DFT results

| Formula | Space group | System | Method | Volume [Å³ per atom] | experiment |
|---|---|---|---|---|---|
| Ti<sub>5</sub>TlSe<sub>8</sub> | C2/m | at a pressure of 1 GPa | DFT (PBE) | 21.2 | Ti5TlSe8 (C2/m) at ambient pressure: volume 21.22 Å³/atom (diffraction) |
| Ni<sub>3</sub>FeB<sub>3</sub> | Cc | - | SevenNet-l3i5 (machine-learned potential) | 8.6 | - |
| Cr<sub>2</sub>Te<sub>3</sub> | R-3 | uniaxial [0001] strain of +3.6% | DFT (LDA) | 22.1 | unstrained Cr2Te3 (P-31c): volume 24.27 Å³/atom (diffraction) |
| GeC<sub>5</sub> | P3m1 | (0001) in-plane biaxial strain of +2.4% | DFT (PBEsol) | 7.9 | - |
| SnGe<sub>3</sub>O<sub>8</sub> | C2/m | - | DFT (PBEsol) | 10.1 | - |
| Pb<sub>3</sub>Cl<sub>5</sub>Br | Cmc2<sub>1</sub> | at a pressure of 4.5 GPa | DFT (r2SCAN) | 25.5 | - |
| CaCsI<sub>2</sub>Br | Pmmm | (001) in-plane biaxial strain of -2% | RPBE | 47.0 | - |
| Ga<sub>4</sub>N<sub>3</sub>P | P-6m2 | - | PET-OMat-S+D3(BJ) (machine-learned potential) | 17.8 | - |
| CoNiAl2 | P4mm | - | DFT (PBEsol) | 12.2 | - |
| Sr2FeTaO6 | P4/mmm | +1.5% uniaxial strain along [100] | MACE-MPA-0 (machine-learned potential) | 13.2 | unstrained Sr2FeTaO6 (P21/c): volume 12.57 Å³/atom (diffraction) |
| Ta3NbC4 | R-3m | +1.5% biaxial strain in the (0001) plane | DFT (LDA) | 11.0 | - |
| Mo2N | I41/amd | -1.5% biaxial strain in the (001) plane | PET-OMat-S (machine-learned potential) | 11.9 | unstrained Mo2N (I41/amd): volume 11.76 Å³/atom (diffraction) |
| AlScN<sub>2</sub> | P4/mmm | - | DFT (r2SCAN) | 10.0 | - |
| CoPt4Ni3Si8 | Pm | +0.8% uniaxial strain along [001] | PET-OMat-S (machine-learned potential) | 13.7 | - |
| La2ScGaO6 | Fm-3m | at 20 GPa | MACE-MPA-0 (machine-learned potential) | 11.5 | - |
| Ti<sub>3</sub>SiO<sub>8</sub> | C2/m | (001) in-plane biaxial strain of +2% | PET-OMat-S+D3(BJ) (machine-learned potential) | 10.0 | - |